DFT results

According to PBEsol, the (001) SnN2 surface [#205] (10.2 Å film) has an electron affinity (EA) of 4.00 eV.

According to rev-vdW-DF2, ScZr4N4 [#87] has a DOS near EF (about ±0.4 eV) of 0.369 states/eV per atom.

According to PBEsol, the point defect C_B (site 4 of 4) in β-B3Si (1 in 24) has an energy of substitution of 1.79 eV.

At the r2SCAN level, Sc4CSe3 [#139] shows a formation energy of -1.55 eV atom⁻¹.

According to PBEsol, Cd2V2O7 [C2/m] has a formation energy of -2.01 eV atom⁻¹.

At the r2SCAN level, the point defect Ge_Si in YCuSi [#194] (1 in 8) shows a DOS near EF (about ±0.4 eV) of 0.408 states/eV per atom.

According to r2SCAN, hexagonal nickel selenide has an average volume per atom of 15.2 Å³ per atom. Experimentally, it has a volume of 15.51 Å³/atom (diffraction).

According to HSE06, KTbS2 [#166] has a calculated E_gap (HOMO-LUMO) of 3.055 eV and a largest single-site spin moment (m_max) of 5.900 μB.

At the r2SCAN level, the point defect Ti_As in Fr2NaAsBr6 [#225] (1 in 4) (remark: doubtful: the run may have ended in a false, metastable or unconverged electronic or spin state) shows a calculated widest DOS gap near the Fermi level EF of 2.015 eV and a calculated E_gap (HOMO-LUMO) of 0.000 eV.

According to r2SCAN, the (110) Y4PtIn3 surface [#123] (5.0 Å film) has a nearest-neighbor distance averaged over all atoms of 3.057 angstrom, a slab thickness d between the centres of the outermost atoms of 2.723 angstrom and a separation of the closest pair of atoms of 2.764 angstrom.

According to r2SCAN, the point defect S_O in La3BiO [#166] (1 in 9) has a DOS near EF (about ±0.4 eV) of 1.036 states/eV per atom.

At the r2SCAN level, Hf2Pd3In [#164] shows a formation energy of -0.70 eV atom⁻¹.

At the r2SCAN+D3(BJ)-ATM level, the point defect F_O (site 3 of 6) in ZnIn2VO6 [#1] (1 in 18) (remark: doubtful: it includes the strain energy of another functional's geometry) shows an energy of substitution of -0.75 eV.

According to PBEsol, the point defect Na_Ta (3-fold site) in Ta3AlC2 [#194] (1 in 24) has a DOS near EF (about ±0.4 eV) of 0.254 states/eV per atom.

According to PET-MAD-S 1.6 (machine-learned potential), ordered KHf0.75Ti0.25S2 [#166] has a shear modulus (VRH average) of 33.95 GPa, a Hill-averaged Young's modulus of 85.56 GPa, an elastic modulus C11 of 113.3 GPa, an elastic modulus C12 of 33.35 GPa, an elastic modulus C13 of 34.83 GPa and an elastic modulus C33 of 102.5 GPa.

At the PET-MAD-S 1.6 (machine-learned potential) level, ordered Ti4Mo0.5W0.5Rh3 [#139] shows an aggregate shear-wave velocity VS of 2.354 km s⁻¹ and an elastic Debye temperature θD of 319.5 K.

According to r2SCAN, ordered LiBSe0.5S1.5 [#5] has a harmonic mean of the directional hole effective masses of 0.469 m_0 and an energy of mixing ΔE_mix (reference states: LiBSe2 and LiBS2, both in space group I-42d) of 2.768 meV/atom.

According to LDA, the point defect Fe_Pt in Pt2CuAl2 [#127] (1 in 12) (remark: doubtful: it includes the strain energy of another functional's geometry) has an energy of substitution of 1.57 eV.

At the r2SCAN level, the (100) Pd5Se surface [#12] (15.4 Å film) shows a surface energy per unit area of 1.35 J m-2.

According to AM05, the (11-20) Ca5Mg surface [#187] (7.6 Å film) (remark: doubtful: it includes the strain energy of another functional's geometry) has a surface energy per unit area of 0.68 J m-2.

At the M08-HX level, Si2SSe3 [Cm] shows a calculated widest DOS gap near the Fermi level EF of 5.391 eV and a calculated E_gap (HOMO-LUMO) of 5.391 eV.

According to PBEsol, the (110) surface of Co2CuAl2 [I4/mmm] (4.0 Å film) has a surface energy per unit area of 1.82 J m-2.

According to r2SCAN, Bi substituting for Al in C54 RuAl$_2$ (1-in-16 replacement) has an energy of substitution of 4.37 eV.

According to PBEsol+SOC, the (100) CoPtNi2 surface [#119] (3.6 Å film) has a DOS near EF (about ±0.2 eV) of 1.601 states/eV per atom, a largest single-site spin moment (m_max) of 1.995 μB and a max. abs. orbital moment on a single atom of 0.105 μB.